Q: What does r²SCAN give for KMgBi (P4/nmm, #129)?
A: The formation energy is -0.63 eV per atom.

Q: What does GGA-PBEsol give for InAlP2 (R-3m, #166)?
A: The volume is 18.1 Å³ per atom.

Task: estimate the GW (G₀W₀@PBE) result for LaBi2O4Cl (P4/mmm, #123).
Answer: calculated smallest direct gap 2.219 eV
Experimentally, LaBi2O4Cl (P21/c) has a band gap of 2.79 eV (powder, optical absorption edge).

Q: What does BKS (force field) give for beta-cristobalite SiO2 (I-42d, #122) (remark: doubtful)?
A: The energy relative to the P3121 structure is 84.00 meV/atom.

Q: What does rev-vdW-DF2 give for TiAg (P4/nmm, #129)?
A: The formation energy is -0.04 eV per atom.
In the lab, it shows a formation enthalpy of -3.199 kJ/mol (powder, direct synthesis calorimetry).

Task: estimate the GGA-PBEsol result for hexagonal CdTe.
Answer: shear modulus (Hill average) 13.59 GPa, Young's modulus (Hill average) 36.77 GPa, energy relative to the zinc blende structure 4.01 meV/atom, Poisson's ratio (Hill average) 0.353 and longitudinal speed of sound in a polycrystal 3.210 km/s
Experimentally, CdTe (F-43m) has a shear modulus of 14.2 GPa, a Young's modulus of 37.3 GPa and a Poisson's ratio of 0.4. Experimentally, CdTe (zincblende, F-43m) has a longitudinal speed of sound of 3.4 km/s (300 K).

Task: estimate the r2SCAN+D3(BJ) result for Ta2AgAl5 (P4/mmm, #123).
Answer: formation energy -0.11 eV per atom

Task: estimate the GGA-PBEsol result for Al3PAsSb (Imm2) (remark: doubtful).
Answer: mean electronic relative permittivity 10.28, mean lattice thermal conductivity at 300 K 26.45 W/(m K), mean lattice thermal conductivity at 300 K with a single isotope of each element 26.75 W/(m K) and long-wavelength refractive index (mean over directions) 3.206

Task: estimate the r²SCAN result for TaMoN2 (P-6m2).
Answer: bulk modulus 357 GPa

Q: What does GGA-PBEsol give for alpha-MoB2 (at 8 GPa)?
A: The density of states within about 0.2 eV of the Fermi level is 0.469 states/eV per atom, the mean Fermi velocity is 6.757 10⁵ m/s, the Drude plasma energy (mean over directions) is 8.538 eV, the Drude plasma energy (in the basal plane) is 8.148 eV, the Drude plasma energy (along c) is 9.268 eV and the resistivity times mean free path, ρλ (mean over directions) is 5.057 10⁻¹⁶ Ω m².

Task: estimate the PET-OMAD-S (machine-learned potential) result for AlB2P2As (I-4m2, #119).
Answer: lowest optical phonon at the zone centre (negative if imaginary) 142.6 cm⁻¹, mean lattice thermal conductivity at 300 K 108.2 W/(m K), lattice thermal conductivity across the c axis at 300 K 129.4 W/(m K) and mean lattice thermal conductivity at 300 K with a single isotope of each element 110.3 W/(m K)

Task: estimate the GGA-PBEsol result for AuCu3-type YIn3 (Pm-3m).
Answer: lattice constant a 4.567 Å, density 7.553 g/cm³ and mean distance to the nearest neighbour 3.230 Å
Measurements on it find a = 4.593 Å.

Q: What does GGA-PBEsol give for insoluble anhydrite (CaSO4)?
A: The formation energy is -2.34 eV per atom.
In the lab, it shows a formation enthalpy of -1434.1 kJ/mol (orthorhombic, 298 K).

Q: What does GGA-PBEsol give for CuNiAl3 (P3m1, #156)?
A: The density of states within about 0.2 eV of the Fermi level is 0.198 states/eV per atom, the shear modulus (Hill average) is 87.68 GPa, the Young's modulus (Hill average) is 214.8 GPa, the elastic constant C11 is 238.2 GPa, the elastic constant C12 is 81.60 GPa and the elastic constant C13 is 59.50 GPa.

Task: estimate the DFT-LDA result for Pt2Cu (P-3m1, #164).
Answer: resistivity times mean free path, ρλ (in the basal plane) 4.859 10⁻¹⁶ Ω m² and resistivity times mean free path, ρλ (along c) 7.053 10⁻¹⁶ Ω m²

Task: estimate the GGA-PBEsol result for RuRhAgCu (F-43m, #216) (on the lattice of RuRhAgAl).
Answer: mean distance to the nearest neighbour 2.644 Å and mean distance from the Cu site to its 8 nearest neighbours 2.644 Å

Task: estimate the PET-OMAD-S (machine-learned potential) result for zinc-blende CdS (at 2 GPa) (remark: without LO-TO splitting).
Answer: highest zone-center phonon frequency 246 cm⁻¹
Experiment gives CdS (F-43m) a highest zone-centre phonon of 246 cm⁻¹ (film, 4.1 nm, 100 K, in situ resonant Raman).

Q: What does r²SCAN give for nickeline (NiAs) (P63/mmc, #194) (remark: doubtful)?
A: The mean Fermi velocity is 5.952 10⁵ m/s.

Task: estimate the GGA-PBEsol result for zinc-blende ZnSe (F-43m) (at 1 GPa).
Answer: mean electron effective mass 0.10 electron masses
In experiments on ZnSe (F-43m) at ambient pressure, the electron mass is 0.16 m_e (298 K, density-of-states).

Q: What does GGA-PBE give for Ag2CuIn (I-4m2) (on the lattice of Ag2CuAl)?
A: The density of states within about 0.2 eV of the Fermi level is 0.298 states/eV per atom.

Q: What does GGA-PBEsol give for CdZn2S3 (I-4m2, #119)?
A: The shear modulus (Hill average) is 26.85 GPa, the Young's modulus (Hill average) is 71.64 GPa, the elastic constant C11 is 115.2 GPa, the elastic constant C12 is 37.28 GPa and the elastic constant C13 is 61.56 GPa.

Q: What does r²SCAN give for GaAlN2 (R3m, #160)?
A: The mean electron effective mass is 0.24 electron masses.

Q: What does GGA-PBEsol give for InBN2 (P-4m2, #115)?
A: The lowest optical phonon at the zone centre (negative if imaginary) is 242.5 cm⁻¹.

Q: What does r2SCAN+rVV10 give for rock-salt LaSe (Fm-3m, #225)?
A: The formation energy is -2.28 eV per atom.
Measurements on it find a formation enthalpy of -405 kJ/mol (cubic, 298 K).